[r²SCAN+rVV10] orthorhombic Y₄Sb₃Bi (Cmmm): D(E) averaged from about 0.2 eV below to about 0.2 eV above EF = 0.110 states/eV per atom
[MACE-MPA-0 (machine-learned potential)] hexagonal ordered Si₀.₅Ge₀.₅ (P6̄m2): volume = 21.8 Å³/atom
[rVV10] orthorhombic ordered Hf₀.₅Zr₀.₅Se₅ (Amm2), -1.2% (001) biaxial strain: strain-induced change in total energy = 2.836 meV/atom, direction-averaged in-plane stress σip (positive for tension) = -1.433 GPa
[MACE-MPA-0 (machine-learned potential)] tetragonal Pt₈Zr (I4/mmm): ΔHf = -0.49 eV atom⁻¹
[PBEsol] orthorhombic TaNb₂VN₄ (Pmm2), +3% (001) biaxial strain: strain-induced change in total energy = 41.19 meV/atom, direction-averaged in-plane stress σip (positive for tension) = 21.07 GPa
[r²SCAN+rVV10+SOC] triclinic C₁₀H₆S₂ (P1̄): computed Eg (direct) = 2.694 eV
[r²SCAN] monoclinic GaAlO₃ (P2/m): volume = 14.0 Å³/atom
[PBEsol] CsSbTe2 (R3m): ΔHf = -0.51 eV atom⁻¹
[RPA@r²SCAN] trigonal Ti₃NbAl₂N₂ (P3m1): ΔHf = -1.08 eV atom⁻¹
[PBEsol+U] rhombohedral Ca₂NiPdO₆ (R3̄), R3̄ ordering, 100% unlike pairs (remark: doubtful: it includes the strain energy of another functional's geometry): energy relative to the ordered R3 structure = 1.667 meV/atom
[MACE-MPA-0 (machine-learned potential)] tetragonal NdY₂O₄Cl (P4/mmm): C11 = 173.2 GPa, C12 = 49.71 GPa, C13 = 5.42 GPa, C33 = 50.45 GPa, C44 = -41.34 GPa
[SevenNet-0 (machine-learned potential)] tetragonal Pb₃In₂O₅Se (P4/mmm), with the lattice vectors of Ba₃In₂O₅Se: C11 = 88.20 GPa, C12 = 69.59 GPa, C13 = 31.99 GPa, C33 = 43.85 GPa, C44 = -61.64 GPa
[MACE-MPA-0+D3(BJ) (machine-learned potential)] CuAgSc2S3Te (Cm): Hill shear modulus = 8.28 GPa, polycrystalline Young's modulus (Hill) = 23.44 GPa, Poisson's ratio (Hill) = 0.416, vL (polycrystal) = 3.672 km s⁻¹, polycrystalline transverse sound velocity = 1.393 km s⁻¹, Debye temperature from elastic constants = 164.0 K
[HSE06+BSE] chalcopyrite copper aluminum disulfide: reflectivity at 589 nm = 19.37 %, 589 nm refractive index = 2.572; vs experimental value: refractive index = 2.4 (chalcopyrite)
[r²SCAN+SOC] monoclinic Zr₃VMoC₅ (Cm): computed E_gap = 0.00 eV
[PET-OMat-S (machine-learned potential)] orthorhombic CsRbMgH₄ (Cmcm): minimum optical phonon frequency ω_min at the Γ point (imaginary modes negative) = 60.96 cm^-1
[HSE06+D3] monoclinic naphthalene (C₁₀H₈) (P2₁/c), at 1 GPa: volume = 8.8 Å³/atom; vs experimental value: C10H8 (P21/c) at ambient pressure: volume = 10.22 Å³/atom (173 K, diffraction)
[HSE06] CsGdO2 (P63/mmc), +4.5% biaxial strain in the (0001) plane: largest local spin magnetic moment μ_spin = 6.847 μ_B
[r²SCAN] CoAu5In2 (Pmm2): a-axis lattice constant = 4.660 Å, unit-cell edge length b = 6.011 Å, c-axis lattice parameter = 5.056 Å, crystal density = 14.93 g cm⁻³, mean nearest-neighbour distance = 2.855 Å
[PET-OMat-S (machine-learned potential)] trigonal ordered MgS₀.₁₂₅Se₀.₈₇₅ (P3m1): ΔHf = -1.27 eV atom⁻¹
[PBEsol] AuSn2Sb3 (Cm): a-axis lattice constant = 7.922 Å, unit-cell edge length b = 13.70 Å, c-axis lattice parameter = 7.838 Å, crystal density = 6.640 g cm⁻³, mean nearest-neighbour distance = 2.735 Å, interaxial angle β in the conventional cell = 109.9 degrees
[r²SCAN] bilayer nickelate La326, +2.4% (001) biaxial strain: volume = 14.2 Å³/atom; vs experimental value: unstrained La3Ni2O6 (I4/mmm): volume = 13.83 Å³/atom (298 K, diffraction)
[PBEsol] orthorhombic NbWMo₄ (Cmmm): minimum optical phonon frequency ω_min at the Γ point (imaginary modes negative) = 159.5 cm^-1
[PBEsol] In2Al4As5Sb (P3m1), +0.5% biaxial strain in the (0001) plane: computed E_gap = 0.36 eV
[HSE06] tetragonal Sr₂RuS₄ (I4/mmm): D(E) averaged from about 0.2 eV below to about 0.2 eV above EF = 0.259 states/eV per atom
[MACE-MPA-0 (machine-learned potential)] Ca3PbSe4 (P4/mmm): volume = 27.6 Å³/atom
[r²SCAN] Hg2Mg5S4Se3 (R3m), +4.5% biaxial strain in the (11-20) plane: strain-induced change in total energy = 26.36 meV/atom, direction-averaged in-plane stress σip (positive for tension) = 3.818 GPa
[SG4] ε-dititanium nitride: volume = 12.0 Å³/atom; vs experimental value: volume = 12.37 Å³/atom (diffraction)
[HSE06] rhombohedral Cs₅AgAs₂ (R3̄m): computed Eg (direct) = 1.808 eV, hole effective mass (harmonic mean over directions) = 0.854 m_e
[PBEsol] monoclinic Al₄B₂N₄AsP (Cm): vL (polycrystal) = 9.293 km s⁻¹, polycrystalline transverse sound velocity = 5.273 km s⁻¹, Debye temperature from elastic constants = 776.4 K
[PBEsol+DMFT] trigonal TaNb₂SiC₄ (P3m1), P3m1 ordering, 40% unlike pairs: computed E_gap = 0.00 eV
[GLLB-SC] rhombohedral ZrSn₅N₈ (R3̄m): me* = 0.15 m_e